Simulation summary

r2SCAN+rVV10 run on Na₂MgSnS₄ (C2) finished: cell volume per atom = 22.5 Å³ per atom
r2SCAN+U run on ZnMnSn₂O₆ (R3) finished: cell volume per atom = 11.8 Å³ per atom
r2SCAN+rVV10 run on Sn₂O₃ (R3̄) finished: cell volume per atom = 16.8 Å³ per atom
r²SCAN run on M-type GdTaO4 (C2/c) finished: cell volume per atom = 12.6 Å³ per atom; vs lab value: GdTaO4 (P2/c): volume 12.61 Å³/atom (diffraction)
r2SCAN+rVV10 run on Ni2MnGa (I4/mmm) finished: cell volume per atom = 11.8 Å³ per atom
rev-vdW-DF2 run on Rb2CN2 (C2/m) finished: cell volume per atom = 20.4 Å³ per atom
r²SCAN run on FeCoAs (P6̄2m) finished: cell volume per atom = 12.4 Å³ per atom
r2SCAN+rVV10 run on CuMg₂AlSe₄ (Pmn2₁) finished: cell volume per atom = 23.7 Å³ per atom
HSE06+D3 run on Ge₅Te₆ (Pm) finished: cell volume per atom = 28.9 Å³ per atom
r2SCAN+rVV10 run on Ag₂SbTe₃ (Immm) finished: cell volume per atom = 26.4 Å³ per atom
r2SCAN+rVV10 run on InGa₃Sb₄ (P4̄3m) finished: cell volume per atom = 30.0 Å³ per atom
r²SCAN run on beta-brass (CuZn) (Pm3̄m) finished: cell volume per atom = 12.4 Å³ per atom; vs lab value: volume 12.77 Å³/atom (diffraction)